Computed values

With DFT (PBEsol), we obtain for Cs₂Cu₂SSe [Amm2, orthorhombic] a volume of 33.9 Å³/atom.
With r2SCAN meta-GGA, we obtain for ZrTiO4 [I-4m2] (1 + 1 superlattice) a volume of 12.9 Å³/atom.
With r²SCAN+D3(BJ)-ATM, we obtain for Rh3Mg2In [P4/mmm] a volume of 15.2 Å³/atom.
Calculations on NaLiTa₂O₆ [R3, rhombohedral] (superlattice with 1/1 periodicity) with HSE06 hybrid DFT yield a volume of 11.3 Å³/atom.
Calculations on MgSnPAs [Cc, monoclinic] with PET-MAD-S 1.6+D3(BJ) (machine-learned potential) yield a volume of 26.0 Å³/atom.
With PET-MAD-S 1.6 (machine-learned potential), we obtain for Mo₄AlRuN₂ [P6̄m2, hexagonal] (superlattice with 1/1 periodicity) a volume of 12.5 Å³/atom.
With r2SCAN meta-GGA, we obtain for cubic Laves phase TaCr₂ a volume of 13.6 Å³/atom. Experiment gives TaCr2 (P63/mmc) a volume of 14.11 Å³/atom (diffraction).
With r²SCAN+D3(BJ), we obtain for NbSe₂ [P6₃mc, hexagonal] a volume of 22.1 Å³/atom. In the lab, NbSe2 (P-6m2) shows a volume of 21.56 Å³/atom (diffraction).